First-principles data

Task: estimate the SevenNet-0 (machine-learned potential) result for KNaSe in F$\bar{4}$3m, No. 216.
Answer: cell volume per atom 33.3 Å^3/atom
In experiments on KNaSe (Pnma), the volume is 28.00 Å³/atom (diffraction).